Relaxed structures from a DFT study of 2H-MoSe2 (P63/mmc) with S on 6.25% of the Se sites (2.0×10²¹ cm⁻³); bulk layered crystal, periodic array of neutral dopants, at the undoped r2SCAN+rVV10 lattice

They can include metastable forms, forms that only their symmetry keeps from distorting, and reference structures, such as a clean host or a free molecule. Many lattices were held, and may come from another functional.

A doped cell (Mo8Se15S), relaxed in r2SCAN+rVV10 on the undoped crystal's lattice:
{"group": "P3m1", "cell": {"a": 6.611, "c": 13.093}, "sites": [["Mo", "1a", 0, 0, 0.2505], ["Mo", "1b", "1/3", "2/3", 0.7496], ["Mo", "3d", 0.0036, 0.5018, 0.2505], ["Mo", "3d", 0.3334, 0.1667, 0.7494], ["S", "1b", "1/3", "2/3", 0.3651], ["Se", "1a", 0, 0, 0.6227], ["Se", "1a", 0, 0, 0.8762], ["Se", "1b", "1/3", "2/3", 0.1213], ["Se", "3d", 0.0005, 0.5002, 0.6225], ["Se", "3d", 0.3335, 0.1667, 0.3773], ["Se", "3d", 0.3337, 0.1669, 0.1241], ["Se", "3d", 0.5001, 0.0002, 0.8763]]}
